Calculated properties

crystal	space group	system	method	remark	result	measured
rock-salt CsF	Fm-3m	-	GGA-PBE	-	elastic stiffness constant C$_{33}$ 37.4 GPa; elastic stiffness constant C$_{44}$ 8.0 GPa; elastic stiffness constant C$_{66}$ 8.0 GPa	C44 7.58 GPa (rocksalt)
barium samarium indium telluride Ba$_2$SmInTe$_5$	Cmc2$_1$	-	vdW-DF-cx	4f levels left out	calculated smallest direct gap 0.56 eV	-
barium yttrium gallium telluride Ba$_2$YGaTe$_5$	Cmc2$_1$	-	r2SCAN meta-GGA	-	volume per atom 36.3 Å³ per atom	volume 34.73 Å³/atom (153 K, diffraction)
zinc aluminate spinel	-	-	BLYP	-	E$_{form}$ -2.76 eV per atom	formation enthalpy -2071.1 kJ/mol (cubic, 298 K)
xenotime holmium(III) phosphate	-	-	PBE0	the highest polar mode's	zone-center TO phonon frequency 1077 cm⁻¹	-
baryte (barium sulphate)	-	-	PET-OMATPES (a learned potential that was trained on r2SCAN), at its own relaxed structure and not DFT's	-	E$_{form}$ -2.46 eV per atom	formation enthalpy -1465 kJ/mol, or -2.531 eV/atom (barite, 298 K)
La$_4$FeSb$_2$S$_{10}$	Pbcm	-	HSEsol	in its own antiferromagnetic order	magnetic moment 0.00 μ_B/atom	-
LaV2Al20	Fd-3m	-	AM05	-	longitudinal elastic wave velocity 7.36 km s⁻¹; shear wave velocity 4.40 km s⁻¹; T$_{Debye}$ 570 K	Debye temperature 525 K (CeCr2Al20-type cubic, ceramic, calorimetric, heat capacity)
yttrium trichloride	C2/m	-	r2SCAN meta-GGA	-	E$_{form}$ -2.63 eV per atom	formation enthalpy -234.8 kcal/mol, or -2.545 eV/atom (298 K, solution calorimetry)
cadmium tetraphosphide	P2$_1$/c	at the r2SCAN geometry	G0W0 from PBE	-	calculated band gap 0.93 eV	band gap 1.15 eV (monoclinic, polycrystal, thermal gap from electrical measurements, resistivity and Hall constant)
CaBi2	Cmcm	-	B3LYP	-	volume per atom 33.1 Å³ per atom	volume 30.82 Å³/atom (diffraction)
Cs3Bi2I6Cl3	P-3m1	-	PBE0	-	E$_{form}$ -1.24 eV per atom	-
Ni2ZrAl	Fm-3m	-	r2SCAN-L	-	volume per atom 14.2 Å³ per atom	-
D022 TaAl3	I4/mmm	-	HSE06 hybrid DFT	-	volume per atom 15.6 Å³ per atom	volume 15.75 Å³/atom (293 K, diffraction)
C15 ZrCo$_2$	Fd$\bar{3}$m	-	GGA-PBE	-	E$_{form}$ -0.33 eV per atom	formation enthalpy -107 kJ/mol (298 K, direct synthesis calorimetry)
marcasite-type ruthenium diantimonide	Pnnm	-	r2SCAN meta-GGA	-	E$_{form}$ -0.29 eV per atom	formation enthalpy -50.39 kJ/mol (powder, high-temperature direct synthesis calorimetry)
LiSrBO$_3$	P2$_1$/c	-	HSE06 hybrid DFT	-	calculated smallest direct gap 6.43 eV	-
A15 Zr$_3$Au	Pm$\bar{3}$n	-	rVV10	-	volume per atom 21.5 Å³ per atom	volume 20.64 Å³/atom (diffraction)
matlockite-type barium chlorofluoride	-	-	LAK	-	E$_{form}$ -3.74 eV per atom	-
chalcopyrite zinc tin diphosphide	I$\bar{4}$2d	-	r2SCAN meta-GGA	-	volume per atom 22.6 Å³ per atom	-
alpha-TiAu	-	-	B3LYP	-	volume per atom 17.4 Å³ per atom	TiAu (Pm-3m): volume 17.23 Å³/atom (diffraction)
caesium silver bismuth chloride double perovskite	-	-	r2SCAN meta-GGA	-	volume per atom 31.6 Å³ per atom	volume 31.43 Å³/atom (293 K, diffraction)
antifluorite sodium monoxide	-	-	rVV10	-	E$_{form}$ -1.39 eV per atom	formation enthalpy -414.22 kJ/mol (298.15 K)
A15 Mo3Al	Pm-3n	-	vdW-DF-cx	-	volume per atom 15.0 Å³ per atom	-
β-FeB	Pnma	-	PET-OMATPES (a learned potential that was trained on r2SCAN), at its own relaxed structure and not DFT's	-	volume per atom 8.1 Å³ per atom	volume 8.23 Å³/atom (300 K, diffraction)
Y-Ag compound YAg$_2$	I4/mmm	-	PET-OMat (a learned potential that was trained on PBE), at its own relaxed structure and not DFT's	-	E$_{form}$ -0.35 eV per atom	formation enthalpy -79.8 kJ/mol (high-temperature direct synthesis calorimetry)
triclinic disilver dimolybdate	-	-	PBE+D3	-	electronic part of the relative permittivity (ε$_{el}$) 6.09	-
lithium perchlorate	Pnma	-	r2SCAN meta-GGA	-	atomisation energy per atom 2.97 eV per atom	-
dinickel orthosilicate	Fd$\bar{3}$m	-	HSEsol	-	volume per atom 9.1 Å³ per atom	volume 9.30 Å³/atom (293 K, diffraction)
D019 Sc$_3$In	-	-	vdW-DF3-opt2	-	magnetic moment 0.33 μ_B/atom	saturation moment per atom 0.045 μB (hexagonal)
rhombohedral tetracesium lead hexabromide	-	-	SCAN	-	a-axis lattice constant 13.743 Å; cell length c 17.355 Å	a = 13.73, c = 17.32 Å (diffraction)
boron trisulfide-I	-	-	HSE06+D3	-	E$_{form}$ -0.45 eV per atom	formation enthalpy -252.3 kJ/mol (monoclinic, 298 K)